Computed values

hexagonal Ba1 Ir1 O3 (P6_3mc), (10-10) slab, 4.9-Å-thick slab by r2SCAN → work function 2.62 eV
cubic Ba2 Ir1 Nb1 O6 (Fm-3m), potassium substituting for barium (K_Ba), 1 of 8 replaced by mBJ (remark: doubtful) → net spin moment of the cell 0.291 μB, largest spin moment on one atom 0.052 μB
monoclinic Au2 F8 Mg1 (C2/m) by PET-MAD-S 1.6+D3(BJ) (machine-learned potential) → volume 13.4 Å³ per atom [experiment: Au2 F8 Mg1 (P21/c): volume = 14.02 Å³/atom (diffraction)]
hexagonal Cl1 Co1 H1 O1 (P6_3mc), iron substituting for cobalt (Fe_Co), doped with 12.5% iron by optPBE-vdW → calculated widest gap near the Fermi level 0.429 eV, calculated gap between filled and empty levels 0.000 eV
tetragonal Bi2 Br1 Cl1 O2 (P4mm) by r2SCAN+rVV10 → hole mass (harmonic mean over directions) 1.324 m_e
monoclinic Cu2 Ga9 Y3 (C2/m), tin substituting for gallium (Sn_Ga) (6-fold site), 1 of 18 replaced by optPBE-vdW → density of states within about 0.4 eV of the Fermi level 0.317 states/eV per atom
Hf3NbAl2C2 (P3m1), (11-20) surface, 8.0 Å film by HSE06 → calculated band gap 0.00 eV
Y5Sc3As8 (R-3m), neutral Sc-on-Y antisite (site 2 of 3), 32-atom cell by r2SCAN → calculated gap between filled and empty levels 0.000 eV
AgIn4 (I4/m), (001) surface, 4.9 Å film by HISS (remark: doubtful) → density of states within about 0.2 eV of the Fermi level 0.587 states/eV per atom
hexagonal Ba1 Pd6 Si4 (P-6m2) by HISS → density of states within about 0.4 eV of the Fermi level 0.310 states/eV per atom
orthorhombic Ge1 In2 Mg3 Pd2 Ru1 (Amm2) by SOGGA → volume 17.2 Å³ per atom
rock-salt ScS (Fm-3m), boron substituting for sulfur (B_S), doped with 6.25% boron by HSE06 → density of states within about 0.4 eV of the Fermi level 0.433 states/eV per atom
monoclinic Ag2 Al1 Y3 (C2/m) by LDA → density of states within about 0.4 eV of the Fermi level 0.844 states/eV per atom
MgBi2O6 (P42/mnm), Au substituting for Mg, 1 in 4 by MS-PBEl (remark: doubtful) → net spin moment of the cell 1.069 μB
orthorhombic Cu1 Mg2 Y2 (Ibam) by PET-OMat-S (machine-learned potential) (remark: without LO-TO splitting) → highest zone-center phonon frequency 249 cm⁻¹
monoclinic Hf1 Mg1 O6 Y2 (P2_1/c) by PBEsol → volume 12.0 Å³ per atom
α-cristobalite GeO2, (001) slab, 7.2-Å-thick slab by r2SCAN → electron affinity 5.58 eV
NiF2 (Cmmm), Fe substituting for Ni, 1 in 8 by r2SCAN → substitution energy -0.33 eV
orthorhombic As2 Ge1 In7 N6 (Pmm2), pair in the far arrangement by HSE03 → density of states within about 0.4 eV of the Fermi level 0.103 states/eV per atom
rhombohedral C4 V3 Zr1 (R-3m), (11-20) slab, 4.5-Å-thick slab by PET-MAD-S 1.6 (machine-learned potential) → surface energy 3.39 J/m²
YMn7O12 (Im-3), neutral O vacancy, 40-atom cell by PBEsol (remark: not the ground state) → density of states within about 0.4 eV of the Fermi level 0.487 states/eV per atom, spin polarisation near the Fermi level -18.33 %, net spin moment of the cell 53.38 μB, largest spin moment on one atom 3.725 μB
tetragonal Ge1 Ru1 Si1 (P4/nmm) by PET-OMAD-S (machine-learned potential) → lowest optical phonon at the zone centre (negative if imaginary) -62.89 cm⁻¹
rhombohedral Cr2 Hf1 N5 Ti2 (R3m), tin substituting for titanium (Sn_Ti) (site 1 of 2), 1 of 8 replaced by PBEsol → density of states within about 0.4 eV of the Fermi level 0.470 states/eV per atom, spin polarisation near the Fermi level 18.74 %, net spin moment of the cell 17.68 μB, largest spin moment on one atom 2.160 μB
Au2In3 (P63/mmc) by PET-OMAD-S (machine-learned potential) → lowest optical phonon at the zone centre (negative if imaginary) 31.30 cm⁻¹